Computed values

* NaMoSiO5 (C2/c): r2SCAN+U formation enthalpy -2.5 eV atom⁻¹
* hexagonal U-Rh-In compound URhIn (P-62m): DFT-r2SCAN formation enthalpy -0.5 eV atom⁻¹
* orthorhombic Hf-Mn compound Hf₃Mn (Immm): DFT-r2SCAN formation enthalpy 0.0 eV atom⁻¹
* triclinic Ba₂UNpO₆ (barium uranium neptunium oxide) (P-1): r2SCAN+U formation enthalpy -3.5 eV atom⁻¹
* trigonal RbGeVI₆ (P312): r2SCAN+U+rVV10 formation enthalpy -0.7 eV atom⁻¹
* triclinic CuV₆O₁₅ (copper vanadium oxide) (P-1): r2SCAN+U formation enthalpy -2.2 eV atom⁻¹
* tetragonal Sr₃CaFe₄O₁₂ (strontium calcium iron oxide) (P4/mmm): r2SCAN+U formation enthalpy -2.2 eV atom⁻¹
* PbCdCl4 (C2/m): r2SCAN+rVV10 formation enthalpy -1.4 eV atom⁻¹
* CuGa2O(SeO3)3 (Pmna): DFT-r2SCAN formation enthalpy -1.2 eV atom⁻¹
* TiFe3Al2 (P4/mmm): DFT-r2SCAN formation enthalpy -0.2 eV atom⁻¹
* V5MoGe2 (P-4m2): DFT-r2SCAN formation enthalpy -0.4 eV atom⁻¹
* Ti5MoCo4 (P4/mmm): DFT-r2SCAN formation enthalpy -0.3 eV atom⁻¹
* rock salt CeSb: r2SCAN+rVV10 formation enthalpy -1.4 eV atom⁻¹ [experiment: formation enthalpy = -252 kJ/mol (calorimetry)]
* monoclinic Zr-Mo-In compound Zr₆MoIn₅ (P2/m): DFT-r2SCAN formation enthalpy -0.3 eV atom⁻¹
* monoclinic CoAu₂InO₆ (cobalt gold indium oxide) (C2/c): r2SCAN+U formation enthalpy -0.8 eV atom⁻¹
* Rb2NaNbTe4 (I-42m): r2SCAN+rVV10 formation enthalpy -0.9 eV atom⁻¹
* monoclinic Ba-Ni-Ag compound Ba₆NiAg₃ (P2₁/c): DFT-r2SCAN formation enthalpy -0.1 eV atom⁻¹
* Cs4V2O3(SO4)4 (P-1): DFT-r2SCAN formation enthalpy -2.0 eV atom⁻¹
* Sc6Co2As (Immm): DFT-r2SCAN formation enthalpy -0.4 eV atom⁻¹
* K2UPu2S6 (C2/m): r2SCAN+rVV10 formation enthalpy -1.9 eV atom⁻¹
* rhombohedral La₆BiO₁₂ (lanthanum bismuth oxide) (R-3): DFT-r2SCAN formation enthalpy -3.1 eV atom⁻¹
* Hf2FeAu (P4/mmm): DFT-r2SCAN formation enthalpy -0.3 eV atom⁻¹
* In3ThCl7 (Cm): r2SCAN+rVV10 formation enthalpy -1.7 eV atom⁻¹
* tetragonal K₂Eu₂BiSb (potassium europium bismuth antimonide) (P4mm): r2SCAN+rVV10 formation enthalpy -0.8 eV atom⁻¹